{"compound": "D019 Ti3Ga", "system": "ε_[11-20] = +1.5%, uniaxial", "method": "r2SCAN meta-GGA", "energy relative to the unstrained cell [meV/atom]": 1.254, "uniaxial stress, positive in tension [GPa]": 1.854}
{"compound": "rock salt TlI", "expt.": "TlI (Pm-3m): volume 36.99 Å³/atom (diffraction)", "method": "r2SCAN+rVV10", "volume [Å³ per atom]": 42}
{"compound": "CdSnS2", "space_group": "P4mm, #99", "method": "LDA (VWN)", "theoretical band gap [eV]": 0.0}
{"compound": "ordered Cd0.5Zn0.5Te", "space_group": "P3m1, #156", "method": "r2SCAN+D3(BJ)", "elastic constant C33 [GPa]": 91.29, "elastic constant C44 [GPa]": 15.09, "Poisson's ratio (Hill average)": 0.324, "longitudinal speed of sound in a polycrystal [km/s]": 3.481, "transverse speed of sound in a polycrystal [km/s]": 1.775, "elastic Debye temperature [K]": 188.4}
{"compound": "Mg4ZrSnO8", "space_group": "P2/m", "system": "+3% biaxial strain in the (001) plane", "method": "r2SCAN meta-GGA", "energy relative to the unstrained cell [meV/atom]": 16.16, "mean in-plane stress, positive in tension [GPa]": 7.557}
{"compound": "ordered Sn2.5Ge0.5C2", "space_group": "R3m, #160", "method": "MS2", "remark": "doubtful: it includes the strain energy of another functional's geometry", "formation energy [eV per atom]": 0.8}
{"compound": "rutile WO2", "space_group": "P4_2/mnm, #136", "expt.": "WO2 (P21/c): volume 11.09 Å³/atom (diffraction)", "method": "GGA-PBEsol", "volume [Å³ per atom]": 11}
{"compound": "ordered Hf0.5Zr0.5O2", "space_group": "Cmmm, #65", "method": "GW (G0W0@PBE)", "theoretical smallest direct gap [eV]": 5.376}
{"compound": "ordered Si0.5Sn0.5", "space_group": "Pmma, #51", "method": "DFT-LDA", "volume [Å³ per atom]": 26}
{"compound": "ordered Ta0.5Nb0.5Ru3", "space_group": "P4/mmm, #123", "method": "LAK", "theoretical band gap [eV]": 0.0}
{"compound": "LaOBiS2", "system": "freestanding sheet, biaxially strained in plane by +0.8%", "method": "GGA-PBE", "mean distance to the nearest neighbour [Å]": 2.535, "height between the outermost atoms [Å]": 11.10, "shortest distance from S to its first shell of neighbours [Å]": 2.499, "longest distance from S to its first shell of neighbours [Å]": 2.900}
{"compound": "ordered WS0.5Se1.5", "system": "freestanding sheet, in-plane uniaxial ε = +3%, ⊥ shortest lattice translation", "method": "GGA-PBE", "hole mass (harmonic mean over directions) [m_e]": 0.425, "energy relative to the unstrained cell [meV/atom]": 9.708, "uniaxial stress, positive in tension [N/m]": 3.288}
{"compound": "NiO", "space_group": "F-43m, #216", "expt.": "NiO (rocksalt (cubic), Fm-3m): band gap 4.3 eV", "method": "HSE06 hybrid DFT", "theoretical band gap [eV]": 0.0}
{"compound": "PbSnCl4", "space_group": "R-3m, #166", "system": "(11-20) biaxial strain, ε = -3.6%", "method": "GGA-PBE", "energy relative to the unstrained cell [meV/atom]": 12.38, "mean in-plane stress, positive in tension [GPa]": -2.061}
{"compound": "ordered Ge0.25Si0.75", "space_group": "R3m, #160", "system": "(0001) biaxial strain, ε = -1%", "method": "GW (G0W0@PBE)", "theoretical smallest direct gap [eV]": 1.925}
{"compound": "Ni4B3", "space_group": "C2/c", "system": "-1% biaxial strain in the (001) plane", "method": "MACE-MPA-0 (machine-learned potential)", "energy relative to the unstrained cell [meV/atom]": 2.312, "mean in-plane stress, positive in tension [GPa]": -4.494}
{"compound": "ordered In0.2Ga0.4Al0.4P", "space_group": "R3m, #160", "system": "(11-20) biaxial strain, ε = -1.5%", "method": "GFN1-xTB (tight binding)", "energy relative to the unstrained cell [meV/atom]": 4.511, "mean in-plane stress, positive in tension [GPa]": -2.148}
{"compound": "TiNbN2", "space_group": "P4/mmm, #123", "system": "ε_[100] = +1%, uniaxial", "method": "MACE-MPA-0 (machine-learned potential)", "energy relative to the unstrained cell [meV/atom]": 0.715, "uniaxial stress, positive in tension [GPa]": 2.222}
{"compound": "Ag4CuNiGe2", "space_group": "Pmm2", "method": "PW91", "density of states within about 0.2 eV of the Fermi level [states/eV per atom]": 0.352}
{"compound": "Fe4Co2PtNi", "space_group": "Amm2, #38", "system": "ε_[100] = -3.6%, uniaxial", "method": "EAM (force field)", "remark": "doubtful: it relaxed to a cell whose proportions differ from the given one's by over 8%", "volume [Å³ per atom]": 11}
{"compound": "Ag3ClBr2", "space_group": "P-3m1, #164", "method": "r2SCAN meta-GGA", "volume [Å³ per atom]": 23}
{"compound": "TlInClBr", "space_group": "P4mm, #99", "system": "ε_[001] = +2%, uniaxial", "method": "GW (G0W0@PBE)", "remark": "doubtful: the step to a band edge, which was taken from another method's bands, may not hold here", "theoretical smallest direct gap [eV]": 2.997}
{"compound": "Ba2Ni7F18", "space_group": "P-1", "method": "r2SCAN meta-GGA", "net magnetic moment [μB per atom]": 0.1}
{"compound": "ordered Co2Si0.75Ge0.25", "space_group": "Pm, #6", "system": "FM state", "method": "GGA-PBEsol", "lattice constant a [Å]": 4.845, "lattice constant b [Å]": 3.692, "lattice constant c [Å]": 7.017, "density [g/cm³]": 8.314, "mean distance to the nearest neighbour [Å]": 2.294, "β of the conventional cell [°]": 90.13}